DFT results

Compound, Symmetry, Case, experiment, Functional, Remark, Result
HfSe, F-43m, -, -, MS-PBEl, -, mean atomic volume 26.2 Å³ per atom
Sn4Ge3Pb2Si, R3m, -, -, PBEsol, -, density of electronic states g(E) within roughly 0.4 eV on either side of the Fermi level 0.197 states/eV per atom
RuGaGe, F-43m, -, -, HISS, -, wavenumber of the lowest-lying optical phonon at the Brillouin zone centre (negative if imaginary) 179.9 cm-1
orthorhombic Cu3 Ni2 Pt2 Ru1, "Fmmm, no. 69", -, -, HSE06, -, density of electronic states g(E) within roughly 0.4 eV on either side of the Fermi level 0.681 states/eV per atom; highest zone-center phonon frequency of the computed cell 269.9 cm-1; PtNiCu₂–PtNiRu₂ mixing energy (P4/mmm endmembers as reference) 62.40 meV/atom
rhombohedral Al1 Pt3 Zr2, "R3̄m, no. 166", -, -, rMS-RPBEl, -, density of electronic states g(E) within roughly 0.2 eV on either side of the Fermi level 1.002 states/eV per atom
zincblende GaN, "F4̄3m, no. 216", +2.25% uniaxial strain along [111], "unstrained GaN (zincblende, F-43m): band gap 3.23 eV (298 K)", revPBE0, -, calculated bandgap 3.54 eV
Nb2GaC MAX phase, P63/mmc, -1.5% biaxial strain in the (0001) plane, -, r2SCAN+D3(BJ)-ATM+SOC, -, density of electronic states g(E) within roughly 0.2 eV on either side of the Fermi level 0.393 states/eV per atom; strain energy 5.782 meV/atom; average of the two in-plane principal stresses (tension taken as positive) -4.542 GPa
LaPdSn2Si, I4mm, -, -, PBEsol+DMFT, -, calculated bandgap 0.00 eV
monoclinic Cd3 Se3 Te1 Zn1, "Cm, no. 8", -, -, PBEsol, -, wavenumber of the lowest-lying optical phonon at the Brillouin zone centre (negative if imaginary) 28.54 cm-1
rhombohedral H1 K1 Se1, "R3m, no. 160", -, -, LDA, -, mean atomic volume 22.7 Å³ per atom
Ba3Al3Ge2SbO14, P321, -, -, PBEsol, without LO-TO splitting, highest optical phonon frequency at Γ 839 cm-1
NbTaCr, Imma, -, -, r2SCAN, without LO-TO splitting, highest optical phonon frequency at Γ 342 cm-1
monoclinic Lu1 O4 Ta1, "P2/c, no. 13", +0.8% uniaxial strain along [010], -, PET-MAD-S 1.6 (machine-learned potential), -, strain energy 0.298 meV/atom; tension-positive uniaxial stress 0.976 GPa
tetragonal P3 Si1 Zr2, "P4̄m2, no. 115", -, -, rev-vdW-DF2, -, mean atomic volume 16.9 Å³ per atom
orthorhombic Ba2 O3 Sr1, "Immm, no. 71", -, -, SevenNet-0 (machine-learned potential), -, wavenumber of the lowest-lying optical phonon at the Brillouin zone centre (negative if imaginary) 70.27 cm-1
lonsdaleite Ge, -, +2% uniaxial strain along [1-100], unstrained Ge (Fd-3m): volume 22.63 Å³/atom (diffraction), rSCAN, -, mean atomic volume 23.2 Å³ per atom
Ba3Sr3P3ICl2, Cm, -, -, PBEsol, -, mean atomic volume 33.1 Å³ per atom
LiMgGaO3, Imm2, -, -, DSH, -, calculated minimum direct energy gap 6.830 eV
BaSrScSbO6, F-43m, -, -, r2SCAN+D3(BJ), -, average ε∞ 4.032; n∞ (orientational average) 2.008; optical anisotropy Δn (ne − no) 0.000
tetragonal Ag1 Au2 In2 Sn1, "P4̄m2, no. 115", -0.75% biaxial strain in the (001) plane, -, PBEsol, without LO-TO splitting, highest optical phonon frequency at Γ 154 cm-1
cubic Bi1 Li1 Rh1 Y1, "F4̄3m, no. 216", -, -, r2SCAN, -, ρ 8.835 g/cc; mean NN distance 2.920 angstrom; cell length a 6.743 angstrom; mean distance between the bismuth site and the 8 closest atoms 2.920 angstrom
monoclinic As6 Bi1 P1 Ru4, "Cm, no. 8", -, -, r2SCAN, -, highest zone-center phonon frequency of the computed cell 341.8 cm-1; Ru₂As₃P–Ru₂As₃Bi mixing energy (Pm endmembers as reference) 15.82 meV/atom
tetragonal C5 Sn4, "I4/m, no. 87", -, -, HSE06, -, calculated bandgap 0.00 eV
AgBrCl, P21/m, +1% uniaxial strain along [010], -, rVV10, without LO-TO splitting, highest optical phonon frequency at Γ 222 cm-1
CsRbScInO4, P2/m, -, -, r2SCAN, -, ΔEf -2.25 eV per atom
monoclinic Pt1 S4 Se2 Zr2, "C2/m, no. 12", -, -, rVV10, -, direction-averaged hole mass mh (harmonic mean) 0.420 m_e
rhombohedral Bi₂Se₃, "R3̄m, no. 166", "+2.4% uniaxial strain along [11-20], other dimensions held", -, r2SCAN+D3(BJ), -, wavenumber of the lowest-lying optical phonon at the Brillouin zone centre (negative if imaginary) 37.62 cm-1
Cd3Hg3S4Se2, P3m1, -, -, PET-OMAD-S+D3(BJ) (machine-learned potential), -, mean atomic volume 25.3 Å³ per atom
orthorhombic Al3 As1 Sb2, "Imm2, no. 44", at 1.5 GPa, -, HSE06, -, calculated minimum direct energy gap 1.740 eV
MgCd4S5, I-4m2, -, -, PBEsol, -, static k value 9.0
Ca2Cd3Se4Te, Cm, +1.5% uniaxial strain along [100], -, PBEsol, -, strain energy 1.268 meV/atom; tension-positive uniaxial stress 1.087 GPa
hexagonal C1 F1 La1 O3, "P6̄2m, no. 189", -, -, OFR2, -, calculated bandgap 4.58 eV